{"compound": "wurtzite aluminium nitride", "space_group": "P63mc, hexagonal", "method": "PBE+D4", "me* [m₀]": 0.30}
{"compound": "zinc monoxide (ZnO)", "space_group": "F-43m, cubic", "method": "PBE+SOC", "me* [m₀]": 0.14, "observed": "ZnO (P63mc): electron mass = 0.3 m_e"}
{"compound": "B4 magnesium monoxide", "system": "lattice parameters set to ZnO values", "method": "DFT-r2SCAN", "me* [m₀]": 0.37}
{"compound": "rock-salt barium monosulfide", "system": "(111) in-plane biaxial strain of -1.5%", "method": "GLLB-SC", "me* [m₀]": 0.46}
{"compound": "wurtzite boron nitride", "system": "at 7.5 GPa", "method": "WC", "me* [m₀]": 0.40}
{"compound": "HfPtSi", "space_group": "F-43m, cubic", "method": "AM05+SOC", "me* [m₀]": 0.99}
{"compound": "zinc-blende aluminum monophosphide", "method": "DFT-PBEsol", "me* [m₀]": 0.32}
{"compound": "rock-salt sodium hydride", "method": "rSCAN", "me* [m₀]": 0.48}
{"compound": "rock-salt potassium bromide", "space_group": "Fm-3m, cubic", "method": "DFT-PBE", "me* [m₀]": 0.39, "observed": "electron mass = 0.7 m_e (polaron mass, cyclotron resonance)"}
{"compound": "YCuO2", "space_group": "R-3m, rhombohedral", "system": "lattice parameters set to LaCuO2 values", "method": "PBE+U", "me* [m₀]": 0.67}
{"compound": "Li2ZrN2", "space_group": "P-3m1", "system": "-1.6% biaxial strain in the (0001) plane", "method": "DFT-r2SCAN", "me* [m₀]": 0.69}
{"compound": "HgBe2S3", "space_group": "P3m1, trigonal", "method": "WC", "me* [m₀]": 0.22}